Computed values

Calculations on CuAlGaS3Br (Cm) (+4.5% shear strain between [001] and [010]) with r²SCAN yield a strain energy of 3.811 meV/atom and a τ_shear of 1.254 GPa. With PET-OMAD-S (machine-learned potential), we obtain for cubic GaIrHfMg (F-43m) a volume per atom of 16.1 Å³ per atom. Calculations on HfTiAuCu (P4mm) with r²SCAN yield a ρ0λ within the basal plane of 11.17 10⁻¹⁶ Ω m² and a ρλ figure of merit for c-axis transport of 20.19 10⁻¹⁶ Ω m². Measurements on unstrained SiO2 (P42/mnm) find an optical gap of 8.75 eV (single crystal, 290 K, optical absorption threshold). Calculations on hexagonal silicon(IV) oxide (P6322) (+1.12% [11-20]/[1-100] shear strain) with TPSSh yield a calculated Eg (direct) of 6.867 eV, a strain energy of 0.346 meV/atom and a τ_shear of 0.605 GPa. Calculations on hexagonal GaHf2C (P63/mmc) with HSE (remark: without LO-TO splitting) yield a maximum zone-center phonon frequency (no LO-TO splitting) of 615 cm-1. Calculations on rhombohedral TiAl2MgO6 (R3) (-3.6% uniaxial deformation along [0001]) with evGW0@PBEsol yield a calculated band gap of 6.41 eV. With r²SCAN+D3(BJ), we obtain for monoclinic Pt2HfS3Se3 (Cm) a calculated Eg (direct) of 1.148 eV. In experiments on Sn0.1Ge0.9 (alloy, Fd-3m), the smallest direct gap is 0.53 eV (film, 59 nm, 82 K, photovoltage spectroscopy). With HISS, we obtain for tetragonal ordered Sn0.1Ge0.9 (I-4m2) (remark: doubtful) a calculated band gap of 0.80 eV. With mBEEF, we obtain for PdNi3Si2 (P4mm) a volume per atom of 11.7 Å³ per atom. With HSE, we obtain for trigonal In4NAs3 (P3m1) (P = 6 GPa) a density of electronic states g(E) within roughly 0.2 eV on either side of the Fermi level of 0.049 states/eV per atom. With SCAN+rVV10, we obtain for trigonal SnAl2Pt9 (P-3m1) a density of electronic states g(E) within roughly 0.4 eV on either side of the Fermi level of 0.413 states/eV per atom. Calculations on Hg4STe3 (C2/m) with MACE-MPA-0 (machine-learned potential) yield a bulk modulus of 41 GPa. With MN15, we obtain for tetragonal ordered Sc0.5In0.5N (I41/amd) a calculated Eg (direct) of 4.380 eV. With HSE, we obtain for cubic GaCuPdIr (F-43m) (P = 5 GPa) a calculated band gap of 0.00 eV. With HSE, we obtain for trigonal Zn3Hg2MgS6 (P3m1) (P = 2 GPa) an a-axis lattice constant of 3.930 Å, a lattice constant c of 19.47 Å, a density of 5.190 g/cc, a mean nearest-neighbour distance of 2.379 Å, a minimum first-shell coordination distance d_min of S of 2.324 Å and a distance from sulfur to the furthest atom in its first coordination sphere of 2.507 Å. Calculations on cubic PtGeSi (F-43m) with SCAN yield a density of electronic states g(E) within roughly 0.2 eV on either side of the Fermi level of 0.394 states/eV per atom and a mean magnitude of the group velocity on the Fermi surface of 9.305 10⁵ m/s. Calculations on monoclinic CdLiNaO2 (C2/m) (+2.25% (001) biaxial strain) with evGW0@r²SCAN yield a calculated band gap of 2.69 eV. Calculations on Pt3Ni2Au (P4/mmm) with PET-OMat-S (machine-learned potential) (remark: without LO-TO splitting) yield a maximum zone-center phonon frequency (no LO-TO splitting) of 234 cm-1. With GGA-PBEsol, we obtain for tetragonal copper selenophosphate (I-42m) an E_f of -0.14 eV atom⁻¹. With GW (G0W0@PBEsol), we obtain for CsRb2TaSe4 (I-42m) a calculated Eg (direct) of 3.704 eV. Calculations on orthorhombic BiAl2SbO8 (Cmmm) with r²SCAN+rVV10 yield a directional harmonic mean hole mass ⟨1/mh*⟩⁻¹ of 1.333 mₑ. With GGA-PBEsol, we obtain for cubic SnZrBa2O6 (Fm-3m) (P = 4 GPa) (remark: without LO-TO splitting) a maximum zone-center phonon frequency (no LO-TO splitting) of 797 cm-1. With PBEsol+DMFT, we obtain for hexagonal iron monogermanide (uniaxial ε_[1-100] = -3.6%, ε⊥ = 0) a largest local d moment surviving at long times in the paramagnet of 1.391 μB and a largest instantaneous d-shell magnetic moment of 2.074 μB. Calculations on Ga4In2N2Sb3As (P1) with PET-OMAD-S (machine-learned potential) yield an E_f of -0.08 eV atom⁻¹. Measurements on unstrained TiO2 (anatase, I41/amd) find a refractive index of 2.52 (mean index). Measurements on unstrained TiO2 (rutile, P42/mnm) find an electronic permittivity of 7 (single crystal, direction not clearly stated). Calculations on titanium(IV) oxide(B) (+1% uniaxial deformation along [010]) with GGA-PBEsol yield a lowest optical-branch frequency at the BZ center (negative for an imaginary mode) of 109.0 cm-1, an average electronic part of the relative permittivity of 6.090 and a polarization-averaged long-wavelength refractive index of 2.468. Calculations on GaAl2N3 (Immm) (-2.4% uniaxial strain along [010]) with r²SCAN yield a volume per atom of 8.6 Å³ per atom. With HSE, we obtain for orthorhombic Cu3CrTe2Se2 (Cmm2) a total magnetic moment per atom of 0.13 μB per atom. Calculations on hexagonal ZnCaOTe (P63mc) with GGA-PBEsol yield an E_f of -1.61 eV atom⁻¹. Calculations on tetragonal Al3Au4 (I4/mmm) (+1.8% [110]/[001] shear strain) with r²SCAN (remark: without LO-TO splitting) yield a maximum zone-center phonon frequency (no LO-TO splitting) of 349 cm-1. With r²SCAN, we obtain for tetragonal Hg2CuBS4 (I-4) (uniaxial ε_[100] = +1.5%, ε⊥ = 0) a lowest optical-branch frequency at the BZ center (negative for an imaginary mode) of 35.03 cm-1. Calculations on TaRu (Pnma) with DFT-LDA (remark: doubtful: it includes the strain energy of another functional's geometry) yield an E_f of -0.22 eV atom⁻¹. In experiments on unstrained AlAs (F-43m), the thermal conductivity is 84 W/(m K) (bulk, approximate value) and the thermal conductivity is 98 W/(m K) (300 K). Calculations on aluminium arsenide (+0.75% (001) biaxial strain) with PET-OMat-S (machine-learned potential) yield a directionally averaged lattice thermal conductivity κL at room temperature of 73.16 W/mK, a phonon thermal conductivity κph in the plane normal to c at room temperature of 73.56 W/mK, a c-axis κ_lat at room temperature of 72.35 W/mK and an average lattice thermal conductivity of the isotopically pure crystal at room temperature of 73.16 W/mK.